Simulation summary

AlGaIn2N4 (P21, No. 4), +3% shear strain between [100] and [010]
functional: DFT-PBEsol
energy difference ΔE with respect to the unstrained lattice: 2.479 meV atom⁻¹
shear stress component: 2.035 GPa

CuO2Zn (R3m, No. 160)
functional: MACE-MPA-0 (machine-learned potential)
lowest zone-center optical phonon frequency (negative if imaginary): 43.65 cm-1

anti-CdI2-type Ag2O, +3% biaxial strain in the (0001) plane
functional: DFT-r2SCAN
volume per atom: 15 Å3/atom
experimental value: unstrained Ag2O (Pn-3m): volume 17.98 Å³/atom (diffraction)

Ge3Sn (P63mc)
functional: DFT-PBE
ΔEf: 0.1 eV per atom

FeCoPdNi (Pmmm), -3% uniaxial strain along [100]
functional: DFT-PBEsol
volume per atom: 12 Å3/atom

Se2Sn3Te (I4/mmm, No. 139)
functional: PET-MAD-S 1.6 (machine-learned potential)
volume per atom: 29 Å3/atom

BaCo4Mn3O12 (Im-3, No. 204)
functional: PBE+U
ΔEf: -1.7 eV per atom

Hg2MnSn2 (Fmmm, No. 69)
functional: DFT-PBEsol
unit cell dimension a: 6.098 angstrom
unit-cell parameter b: 8.172 angstrom
cell parameter along the c axis: 8.956 angstrom
calculated density: 10.32 g/cm^3
⟨dNN⟩: 2.613 angstrom

L10 AuCu (P4/mmm), -0.5% biaxial strain in the (001) plane
functional: DFT (LDA)
lowest zone-center optical phonon frequency (negative if imaginary): 145.3 cm-1

AlInSb2 (P3m1, No. 156), +2% uniaxial strain along [11-20], other dimensions held
functional: GW (G0W0 from PBE)
calculated bandgap energy: 0.8 eV

GeSi (Pmma, No. 51), at 6 GPa
functional: DFT-PBEsol
calculated direct gap Eg,dir: 0.382 eV

Ge2VW (Pmm2, No. 25)
functional: DFT-PBE
volume per atom: 15 Å3/atom